crystal; symmetry; case; functional; remark; result; expt.
Cd2 Mg1 Se4 Zn1; P3m1; -; PET-MAD-S 1.6 (machine-learned potential); -; "shear modulus (Hill average) 18.36 GPa; Young's modulus (Hill average) 49.09 GPa; elastic constant C11 74.50 GPa; elastic constant C12 38.63 GPa; elastic constant C13 33.98 GPa; elastic constant C33 89.58 GPa"; -
Ga1 In1 O7 Zn4; P6₃/mmc; -; DFT (PBEsol); -; volume 11.8 Å³ per atom; -
Ag7 Pd1; Fm3̄m; -; HSE06 hybrid DFT; -; volume 17.3 Å³ per atom; -
In4 S1 Se3; Cm; -; PET-OMAD-S+D3(BJ) (machine-learned potential); -; bulk modulus 35 GPa; -
C1 Ti2 Zr1; P6₃/mmc; -; DFT (PBEsol); -; lowest optical phonon at the zone centre (negative if imaginary) 20.86 cm⁻¹; -
B1 Ba1 Li1 O3; C2/m; -; r2SCAN meta-GGA; doubtful: two programs disagree under PBEsol; hole mass (harmonic mean over directions) 3.066 m_e; -
Sr2NiCu; R3m; -; r2SCAN meta-GGA; without LO-TO splitting; top optical phonon 197 cm⁻¹; -
FeSi2; P4/mmm; -; rev-vdW-DF2; -; lowest optical phonon at the zone centre (negative if imaginary) 220.4 cm⁻¹; -
Pt3STe4Se; R3; -; HSE06+D3(BJ); -; energy of formation -0.47 eV per atom; -
Ni1 P3 Si2; Imm2; under uniaxial strain of +1% in the [100] direction; PBEsol+DMFT; -; computed band gap 0.00 eV; -
LaAgInGa2; C2; -; HSE06 hybrid DFT; -; computed band gap 0.00 eV; -
Bi1 Ga1 O6 Se1; P312; lattice parameters set to BiGaTeO₆ values; r²SCAN+D3(BJ); without LO-TO splitting; top optical phonon 658 cm⁻¹; -
WV5N3; P3m1; -; DFT (PBEsol); -; density of states within about 0.2 eV of the Fermi level 0.686 states/eV per atom; -
Sc1 Y2 Zn1; P4mm; -; OFR2; -; volume 25.1 Å³ per atom; -
BiAs3S6; Pmc21; -; rVV10; -; mean electron mass 0.37 electron masses; -
hafnium trisulfide; P2₁/m; -4.5% [010] uniaxial strain, lateral dimensions fixed; HSE06+D3(BJ); -; computed band gap 1.39 eV; unstrained HfS3 (ZrSe3 type, P21/m): optical gap 2.8 eV (optical absorption)
Al3 Pd1 Ti2; R3̄m; -; EAM (force field); doubtful: it relaxed to a cell whose proportions differ from the given one's by over 8%; volume 17.0 Å³ per atom; -
K1 Lu1 Se2; P3̄m1; under biaxial strain of +1% in the (101̄0) plane; DFT (PBEsol); -; volume 27.8 Å³ per atom; -
Ag1 B1 Ge1 O4; I4̄; -; r2SCAN meta-GGA; -; energy of formation -1.66 eV per atom; -
Ca1 O6 Sc2 Zr1; R3̄; -; MACE-MPA-0 (machine-learned potential); -; "shear modulus (Hill average) 66.29 GPa; Young's modulus (Hill average) 169.3 GPa; elastic constant C11 245.1 GPa; elastic constant C12 97.46 GPa; elastic constant C13 60.15 GPa; elastic constant C33 219.5 GPa"; -
Rh10 Sc1 Zr1; C2/m; under uniaxial strain of -2.25% in the [100] direction; r²SCAN+SOC; -; "density of states within about 0.4 eV of the Fermi level 1.068 states/eV per atom; energy relative to the unstrained cell 5.112 meV/atom; uniaxial stress, positive in tension -4.968 GPa"; -
Au2 In1 Y1; Fm3̄m; lattice parameters set to ZrAu₂In values; HSE06 hybrid DFT; without LO-TO splitting; top optical phonon 181 cm⁻¹; -
tungsten diphosphide; Cmc2₁; sheared by +4.5% between the [010] and [100] axes; HSE06 hybrid DFT; -; computed band gap 0.00 eV; unstrained WP2 (Cmc21): band gap 0 eV (a metal, no gap)
CdZnTe2; P3m1; -; PET-OMAD-S (machine-learned potential); -; volume 31.1 Å³ per atom; -
Mo1 Pt2 Zn1; P4/mmm; -; AM05; -; "density of states within about 0.2 eV of the Fermi level 0.545 states/eV per atom; mean Fermi velocity 4.773 10⁵ m/s"; -
Al3 Pt1; Cmcm; -; DFT (PBEsol); -; volume 14.9 Å³ per atom; -
Hf2 N4 Zr3; P3̄m1; -; DFT (PBEsol); -; lowest optical phonon at the zone centre (negative if imaginary) 44.87 cm⁻¹; -
Ir1 Mn1 P2 Sr1; I4̄m2; -; PET-OMat-S (machine-learned potential); without LO-TO splitting; top optical phonon 384 cm⁻¹; -
Ag1 La1; Cmcm; -; BEEF-vdW; -; energy of formation -0.25 eV per atom; -
As1 Ca1 Ge1 Ru2; I4mm; lattice parameters set to SrRu₂GeAs values; vdW-DF3-opt1; -; density of states within about 0.2 eV of the Fermi level 0.581 states/eV per atom; -
Ga1 Ni2 V1; P4/mmm; -; DFT (PBEsol); -; bulk modulus 200 GPa; -
SrYSi2; Amm2; -; DFT (PBEsol); -; "longitudinal speed of sound in a polycrystal 5.535 km/s; transverse speed of sound in a polycrystal 3.335 km/s; elastic Debye temperature 382.4 K"; -